First-principles data

r2SCAN meta-GGA gives tetragonal Mo2MnB2 (space group P4/mbm) a V/N of 10.7 Å³/atom.

r2SCAN meta-GGA gives LuMo6S8 (space group R-3) a V/N of 18.0 Å³/atom.

r2SCAN+rVV10 predicts that orthorhombic As2S5 (diarsenic pentasulfide) (space group Fdd2) has a V/N of 27.5 Å³/atom.

r2SCAN+rVV10 gives trigonal Ca2H3I (space group P-3m1) a V/N of 16.4 Å³/atom.

LAK gives Li4Sr3P4 (space group Immm) a V/N of 20.2 Å³/atom.

When Cs2SiP2 (Ibam) is measured, the volume is 32.66 Å³/atom (diffraction). LAK predicts that orthorhombic Cs2SiP2 (space group Ibam) has a V/N of 33.7 Å³/atom.

r2SCAN meta-GGA predicts that cubic Fe2IrGa (space group F-43m) has a V/N of 13.0 Å³/atom.

When YAs (Fm-3m) is measured, the volume is 24.21 Å³/atom (diffraction). r2SCAN+rVV10 gives rock-salt yttrium monoarsenide (space group Fm-3m) a V/N of 24.4 Å³/atom.

In experiments on Ag3SbS3 (P21/c), the volume is 21.49 Å³/atom (diffraction). HSE06 hybrid DFT predicts that pyrostilpnite silver orthothioantimonite has a V/N of 23.1 Å³/atom.

Measurements on Zn3MoN4 (Pmn21) find a volume of 12.33 Å³/atom (295 K, diffraction). r2SCAN meta-GGA gives wurtzite-derived Zn3MoN4 a V/N of 12.1 Å³/atom.

r2SCAN+U predicts that tetragonal MgNi2F6 (space group P4_2/mnm) has a V/N of 11.1 Å³/atom.

r2SCAN+rVV10 gives monoclinic K2TeI6 (potassium hexaiodotellurate(IV)) (space group P2_1/c) a V/N of 41.1 Å³/atom.

In experiments on FeNi3 (Pm-3m), the volume is 11.14 Å³/atom (diffraction). r2SCAN meta-GGA predicts that L12 FeNi3 (space group Pm-3m) has a V/N of 10.8 Å³/atom.

r2SCAN+rVV10 gives chalcopyrite CdSnSb2 a V/N of 34.4 Å³/atom.

r2SCAN+rVV10 predicts that monoclinic LuSb3O9 (space group P2_1/m) has a V/N of 12.0 Å³/atom.

r2SCAN meta-GGA gives tetragonal TiV2N (space group P4/nmm) a V/N of 11.7 Å³/atom.

HSE06 hybrid DFT gives cubic AgBC4N4 (silver tetracyanoborate) (space group P-43m) a V/N of 19.4 Å³/atom.

r2SCAN+rVV10 predicts that tetragonal Ga4SnSb2Se (space group I-42m) has a V/N of 27.5 Å³/atom.

r2SCAN meta-GGA gives MnCo5Ga4 (space group P4/mmm) a V/N of 11.7 Å³/atom.

r2SCAN meta-GGA predicts that AgMgGaTe3 (space group Cm) has a V/N of 31.8 Å³/atom.

Experimentally, Y5Mo2O12 (C2/m) has a volume of 13.10 Å³/atom (diffraction). r2SCAN meta-GGA gives monoclinic Y5Mo2O12 (space group C2/m) a V/N of 13.2 Å³/atom.

r2SCAN+rVV10 predicts that monoclinic Cu2ZnSnTe2Se2 (space group C2) has a V/N of 25.4 Å³/atom.

r2SCAN meta-GGA predicts that Ti3Rh2In3 (space group P-62m) has a V/N of 17.6 Å³/atom.

rev-vdW-DF2 predicts that orthorhombic SiTe2 (silicon ditelluride) (space group Ibam) has a V/N of 33.6 Å³/atom.